First-principles data

trigonal Ti₂HfBa₃O₉ (P3̄m1, no. 164) | DFT-r2SCAN | shear modulus G: 114 GPa | E: 281 GPa
triclinic RbCa₂Mo₂O₈(OH)·H₂O (P1, no. 1) | DFT-HSE06 | formation enthalpy: -2.10 eV per atom
monoclinic Ge (P2/m, no. 10) | r2SCAN+rVV10 | density: 5.30 g cm⁻³ | energy relative to competing phases: 48 meV/atom | atomization energy per atom: 4.01 eV per atom | N(E_F): 0.05 per eV per atom [expt.: Ge (Fd-3m): cohesive energy 3.87 eV per atom; Ge (fcc, Fd-3m): density 5.32 g/cm³ (293 K)]
BaAg2O4 (I41/a) | DFT-r2SCAN | compression modulus: 97 GPa
orthorhombic FeCoCa₂O₅ (Ima2, no. 46) | DFT-r2SCAN | atomic volume: 12.2 Å^3/atom [expt.: FeCoCa2O5 (Pbcm): volume 12.24 Å³/atom (293 K, diffraction)]
cubic Ga₃Pt₃Ge₄ (Im3̄m, no. 229) | DFT-r2SCAN | formation enthalpy: -0.35 eV per atom
rhombohedral Mg₂Bi₂Sr₆Te₅ (R3̄m, no. 166) | r2SCAN+rVV10 | formation enthalpy: -1.61 eV per atom
hexagonal Ir₃Zr₅C(101̄2) surface (P6₃/mcm, no. 193) | DFT-r2SCAN (remark: perhaps lowered by a distortion) | surface energy γ: 1.96 J/m²
cubic Cu₂P (Fm3̄m, no. 225) | DFT-r2SCAN | formation enthalpy: -0.12 eV per atom
YZrGa4 (I-4m2) | DFT-r2SCAN | atomic volume: 19.1 Å^3/atom
Na2Sc2Hg3 (I4/mmm) | r2SCAN+rVV10 | shear modulus G: 15 GPa | E: 38 GPa
rhombohedral CdAgBr₃ (R3̄, no. 148) | DFT-HSE06 | calculated minimum direct band gap: 3.26 eV | density: 4.90 g cm⁻³ | energy relative to competing phases: 19 meV/atom
monoclinic ordered Zr₀.₅Ti₀.₅Ge₀.₅Si₁.₅ (C2, no. 5) | DFT-PBEsol | net magnetization: 0.00 μ_B/atom
hexagonal Y₄SrSi₃O₁₃ (P6̄, no. 174) | DFT-HSE06 | calculated energy band gap: 6.18 eV
tetragonal Sn₂GeO₆(110) surface (P4₂/mnm, no. 136) | r2SCAN+rVV10 | valence band maximum below the vacuum level: 7.81 eV
tetragonal LaC (I4/mmm, no. 139) | r2SCAN+rVV10 | calculated energy band gap: 0.00 eV